Simulation summary

Crystal & Symmetry & measured & Method & Result \\
\hline
CoVSe2 & P-4m2 & - & r2SCAN+rVV10 & C11 100 GPa; C12 24.4 GPa; C13 13.2 GPa; C33 33.4 GPa; C44 12.8 GPa; C66 38.7 GPa \\
orthorhombic ScZr & Pnma & - & r2SCAN & C44 39.6 GPa; C55 47.7 GPa; C66 38.3 GPa \\
tetragonal La2YFeBi & P4/mmm & - & r2SCAN+rVV10 & C11 109 GPa; C12 31.0 GPa; C13 38.1 GPa; C33 93.8 GPa; C44 43.7 GPa; C66 37.5 GPa \\
tetragonal TlInSe2 & I4/mcm & C11 42.11 GPa (single crystal, ultrasonic pulse-echo overlap), C12 12.59 GPa (single crystal, ultrasonic pulse-echo overlap), C13 8.93 GPa (single crystal, ultrasonic pulse-echo overlap), C33 83.54 GPa (single crystal, ultrasonic pulse-echo overlap), C44 11.88 GPa (single crystal, ultrasonic pulse-echo overlap), C66 11.24 GPa (single crystal, ultrasonic pulse-echo overlap) & r2SCAN+rVV10 & C11 49.8 GPa; C12 18.8 GPa; C13 18.2 GPa; C33 85.8 GPa; C44 14.3 GPa; C66 13.2 GPa \\
tetragonal CsRu2As2 & I4/mmm & - & r2SCAN & C11 70.0 GPa; C12 29.7 GPa; C13 34.9 GPa; C33 53.1 GPa; C44 23.7 GPa; C66 52.7 GPa \\
monoclinic TiO(SeO4) & C2/c & - & r2SCAN & C46 24.3 GPa \\
orthorhombic ScNiZn4 & Pmma & - & r2SCAN & C11 110 GPa; C12 95.0 GPa; C13 88.7 GPa; C22 154 GPa; C23 63.2 GPa; C33 166 GPa \\
monoclinic Ba2VO(PO4)2 & C2/c & - & r2SCAN+U & C11 126 GPa; C12 35.7 GPa; C13 35.7 GPa; C22 91.4 GPa; C23 35.8 GPa; C33 98.4 GPa \\
monoclinic La5NbN6 & C2/m & - & r2SCAN & C11 252 GPa; C12 101 GPa; C13 89.5 GPa; C22 241 GPa; C23 86.1 GPa; C33 261 GPa \\
triclinic C18H16CdN14O2 & P-1 & - & r2SCAN+rVV10 & C44 25.8 GPa; C55 6.6 GPa; C66 7.7 GPa; C14 2.5 GPa; C15 0.2 GPa; C16 -2.0 GPa \\
monoclinic K2Cu(C2O4)2·4H2O & P2_1/c & - & r2SCAN+rVV10 & C44 13.4 GPa; C55 11.5 GPa; C66 13.9 GPa; C15 -0.9 GPa; C25 4.3 GPa; C35 -1.9 GPa \\
tetragonal YPd5Au2 & I4/mmm & - & r2SCAN & C11 192 GPa; C12 113 GPa; C13 138 GPa; C33 187 GPa; C44 73.2 GPa; C66 48.6 GPa \\